DFT results

formula; symmetry; system; functional; result; experiment
AlPt2MgCa; I-4m2, No. 119; -; DFT (r2SCAN); density of states within about 0.2 eV of the Fermi energy 0.386 states/eV per atom; -
common salt (NaCl); -; -; HSEsol; calculated bandgap energy 6.41 eV; band gap 8.75 eV
chalcopyrite silver gallium ditelluride; -; +1.5% biaxial strain in the (110) plane; PET-OMat-S (machine-learned potential); average volume per atom 32.3 Å³ per atom; unstrained AgGaTe2 (I-42d): volume 29.51 Å³/atom (diffraction)
barium tungsten oxide (BaWO4); I41/amd, No. 141; -; DFT (LDA); formation energy -2.92 eV per atom; BaWO4 (I41/a): formation enthalpy -402 kcal/mol (298 K)